Computed values

| formula | symmetry | system | theory | remark | result | observed |
|---|---|---|---|---|---|---|
| Cd2MgO4Zn | P3m1, trigonal | - | DFT (r2SCAN) | - | ΔE_f -1.67 eV atom⁻¹ | - |
| MoReS2Se2 | - | freestanding sheet | DFT (PBEsol) | - | DOS within ~0.2 eV of E_F 0.473 states/eV per atom | - |
| ordered W0.75Mo0.25S2 | P-6m2, hexagonal | - | GFN1-xTB (tight binding) | - | cell volume per atom 17.1 Å^3/atom | - |
| InGaO3 | R-3 | -0.8% uniaxial strain along [0001] | SevenNet-0 (machine-learned potential) | - | energy difference ΔE with respect to the unstrained lattice 0.421 meV per atom; uniaxial stress (+ tensile, − compressive) -1.447 GPa | - |
| CuFe3PSb | Pmc2_1, orthorhombic | - | DFT (PBE) | - | cell volume per atom 13.5 Å^3/atom | - |
| BN | P-6m2 | +1% uniaxial strain along [11-20], other dimensions held | GFN1-xTB (tight binding) | - | energy difference ΔE with respect to the unstrained lattice 2.373 meV per atom; uniaxial stress (+ tensile, − compressive) 8.134 GPa | - |
| Ga2In2SSe3 | P3m1, trigonal | - | r2SCAN+D3(BJ) | - | calculated band-gap energy 0.99 eV | - |
| Mg2Bi | P6/mmm | - | DFT (PBE) | - | lowest zone-centre optic mode frequency (negative when imaginary) -100.9 cm^-1 | - |
| Co3Ge4Ni | R3, rhombohedral | under biaxial strain of +0.8% in the (0001) plane | BLYP | - | energy difference ΔE with respect to the unstrained lattice 0.786 meV per atom; average of the two in-plane principal stresses (tension taken as positive) 1.128 GPa | - |
| Ba2BiTaO6 | R-3 | -3% biaxial strain in the (0001) plane | HSE06@PBE | - | calculated lowest direct band-gap energy E_dir 3.765 eV | Ba2BiTaO6 (R-3): band gap 3.2 eV (film, 40 nm, optical absorption) |
| ordered Sn0.5Ge0.25Si0.25 | R3m, rhombohedral | - | revTPSS | doubtful: it includes the strain energy of another functional's geometry | ΔE_f 0.08 eV atom⁻¹ | - |
| SrF2 | P42/mnm | - | DFT (PBE) | - | calculated lowest direct band-gap energy E_dir 6.251 eV | - |